First-principles data

According to rev-vdW-DF2, ordered Hf0.5Ti0.5I2.5Br0.5 [Amm2] (superlattice period 2 + 2) has an atomic volume of 35.0 Å³ per atom. At the PET-OMat-S (machine-learned potential) level, RuRhCo [Pmm2] shows an atomic volume of 13.0 Å³ per atom. According to vdW-DF-cx, rocksalt ScN [Fm-3m] has an atomic volume of 11.2 Å³ per atom. In the lab, it shows a volume of 10.94 Å³/atom (diffraction). According to BLYP, Hf2C [P-3m1] has an atomic volume of 17.0 Å³ per atom. According to HSE06, YNi2Ge2 [P4/nmm] has an atomic volume of 15.7 Å³ per atom. At the LDA level, BaC2 [C2/m] shows an atomic volume of 21.9 Å³ per atom. At the r²SCAN level, CsAuHgSe2 [Cmme] shows an atomic volume of 32.2 Å³ per atom. At the MACE-MPA-0 (machine-learned potential) level, ordered Ba0.5Sr0.5CuSi2 [Amm2] (superlattice period 1 + 1) shows an atomic volume of 20.4 Å³ per atom. According to HSE06+D3, Al2SeSBrCl [Pm] (superlattice period 1 + 1) has an atomic volume of 26.1 Å³ per atom. According to GGA-PBEsol, LuScCu2Si2 [P-6m2] (superlattice period 2 + 2) has an atomic volume of 16.2 Å³ per atom. At the HSE12 level, CaLaTeSe [P4/mmm] (superlattice period 1 + 1) shows an atomic volume of 30.5 Å³ per atom. According to LDA, Cu3FeSe2S2 [P-42m] (superlattice period 2 + 2) has an atomic volume of 18.2 Å³ per atom. At the GGA-PBEsol level, ZnCdTaN3 [Cm] (superlattice period 2 + 2) shows an atomic volume of 13.8 Å³ per atom. At the r²SCAN level, Sc4Hf2TlIn [P4/mmm] (superlattice period 3 + 3) shows an atomic volume of 22.9 Å³ per atom. At the GGA-PBEsol level, wurtzite GaN [P63mc] shows an atomic volume of 11.4 Å³ per atom. In experiments on it, the volume is 11.52 Å³/atom (diffraction). At the HSE06 level, IrPtSi2 [P2_1/c] (superlattice period 2 + 2) shows an atomic volume of 14.5 Å³ per atom.